Simulation summary

| Formula | Space group | Case | Functional | Result | measured |
|---|---|---|---|---|---|
| InGa2AlO6 | R3 | - | PBEsol | lattice parameter a 5.069 angstrom; c lattice constant 13.59 angstrom | - |
| Hf3N2O3 | Cmcm | substitutional Nb impurity at the Hf site (next to 2 N and 4 O), 1 out of 12 | PBEsol | lattice parameter a 4.046 angstrom; b-axis lattice constant 10.44 angstrom; c lattice constant 10.44 angstrom; average distance from the dopant site to its 6 nearest neighbors 2.094 angstrom; change in average atomic volume -0.353 % | - |
| TiNbO4 | I-4m2 | - | PBEsol | lattice parameter a 3.904 angstrom; c lattice constant 9.560 angstrom; calculated density 4.668 g/cm3; average nearest-neighbor distance 1.988 angstrom; separation of the closest pair of atoms 1.988 angstrom | - |
| Mg2Zn5O7 | R3m | - | r2SCAN | lattice parameter a 3.224 angstrom; c lattice constant 55.07 angstrom | - |
| ordered Cd0.25Hg0.75I2 | Pmm2 | - | PBE+D3(BJ) | lattice parameter a 4.410 angstrom; b-axis lattice constant 8.816 angstrom; c lattice constant 12.41 angstrom; calculated density 5.950 g/cm3; average nearest-neighbor distance 2.830 angstrom; mean interatomic distance between iodine and its 2 nearest neighbouring atoms 2.832 angstrom | - |
| CdZnSb3I | Cc | - | LDA | lattice parameter a 8.526 angstrom; b-axis lattice constant 9.999 angstrom; c lattice constant 8.471 angstrom; calculated density 6.284 g/cm3; average nearest-neighbor distance 2.670 angstrom; β (conventional cell) 101.3 deg | - |
| ordered Sn0.5Ge0.4Si0.1 | Cm | substitutional Ga impurity at the Sn site (site 3 of 5), 1 out of 15 | PBEsol | lattice parameter a 7.390 angstrom; b-axis lattice constant 4.269 angstrom; c lattice constant 17.82 angstrom; average distance from the dopant site to its 4 nearest neighbors 2.600 angstrom; change in average atomic volume -1.756 % | - |
| AgBiSCl2 | Cmcm | - | r²SCAN+D3(BJ) | lattice parameter a 3.988 angstrom; b-axis lattice constant 13.63 angstrom; c lattice constant 8.733 angstrom | a = 3.971, b = 13.712, c = 8.824 Å (orthorhombic Cmcm, X-ray diffraction, on the paper's own axes) |
| chalcostibite CuSbS2 | - | - | r2SCAN | lattice parameter a 6.083 angstrom; b-axis lattice constant 3.792 angstrom; c lattice constant 14.56 angstrom; calculated density 4.933 g/cm3; average nearest-neighbor distance 2.328 angstrom; separation of the closest pair of atoms 2.283 angstrom | a = 6.021, b = 3.802, c = 14.501 Å (orthorhombic chalcostibite, powder XRD, on the paper's own axes), density = 4.95 g/cm³ (chalcostibite, natural mineral) |
| NaTlO2 | R-3m | - | PBEsol | lattice parameter a 3.368 angstrom; c lattice constant 16.50 angstrom | a = 3.35, c = 16.5 Å (powder, diffraction) |
| Ga2AlAs3 | P3m1 | substitutional Bi impurity at the As site (site 5 of 6), 16.7% Bi doping | PBEsol | lattice parameter a 4.098 angstrom; c lattice constant 20.13 angstrom; average distance from the dopant site to its 4 nearest neighbors 2.662 angstrom; change in average atomic volume 6.015 % | - |
| ZnHfSb2 | R3m | - | PBE | lattice parameter a 4.519 angstrom; c lattice constant 21.82 angstrom; calculated density 6.294 g/cm3; average nearest-neighbor distance 2.729 angstrom; separation of the closest pair of atoms 2.663 angstrom | - |
| BN | F-43m | - | PBEsol | lattice parameter a 3.608 angstrom | a = 3.615 Å (cubic (fcc)) |
| filled skutterudite LaOs4P12 | - | - | PBEsol | lattice parameter a 8.072 angstrom | a = 8.084 Å (filled skutterudite) |
| BaPd2PAs | P4/mmm | - | PBEsol | lattice parameter a 4.265 angstrom; c lattice constant 11.43 angstrom | - |
| SiV2MoO10 | P-4 | - | PBE+D3(BJ) | lattice parameter a 6.286 angstrom; c lattice constant 4.440 angstrom; calculated density 3.653 g/cm3; average nearest-neighbor distance 1.679 angstrom; mean interlayer distance 4.440 angstrom | - |
| Ga2PSb | P3m1 | Sn substituting for Sb, 1 in 9 | PBEsol | lattice parameter a 4.048 angstrom; c lattice constant 6.781 angstrom; average distance from the dopant site to its 4 nearest neighbors 2.557 angstrom; change in average atomic volume -0.318 % | - |
| Fe2P-type Pd2Ge | - | - | LDA | lattice parameter a 6.630 angstrom; c lattice constant 3.407 angstrom; calculated density 10.97 g/cm3; average nearest-neighbor distance 2.498 angstrom; mean interatomic distance between palladium and its 4 nearest neighbouring atoms 2.552 angstrom | a = 6.712, c = 3.408 Å (Fe2P type), density = 10.69 g/cm³ (Fe2P type, X-ray density) |
| Sb2Se2Te | - | substitutional Br impurity at the Te site in a sheet, biaxial ε_∥ = +1.5%, doping level 1 in 7 | PBE | lattice parameter a 4.209 angstrom; vertical distance between the top and bottom atoms 6.887 angstrom; average distance from the dopant site to its 3 nearest neighbors 3.094 angstrom; relative change in area per atom 0.000 % | - |
| In3ScAl2N6 | P31m | substitutional Sn impurity at the In site, 1 out of 9 | r2SCAN | lattice parameter a 5.874 angstrom; c lattice constant 5.463 angstrom; average distance from the dopant site to its 4 nearest neighbors 2.075 angstrom; change in average atomic volume 0.486 % | - |
| WMoO6 | P4mm | - | PBE | lattice parameter a 5.331 angstrom; c lattice constant 4.067 angstrom | - |
| ReFeAs | P-62m | P substituting for As (3-fold site), 1 in 9 | PBE | lattice parameter a 5.894 angstrom; c lattice constant 3.903 angstrom; average distance from the dopant site to its 3 nearest neighbors 2.159 angstrom; change in average atomic volume -1.052 % | - |
| CdZn5S3Te3 | P3m1 | - | LDA | lattice parameter a 4.034 angstrom; c lattice constant 20.09 angstrom | - |
| Li2VO3 | Cc | - | PBE | lattice parameter a 5.197 angstrom; b-axis lattice constant 8.494 angstrom; c lattice constant 5.023 angstrom; calculated density 3.676 g/cm3; average nearest-neighbor distance 1.966 angstrom; β (conventional cell) 113.2 deg | - |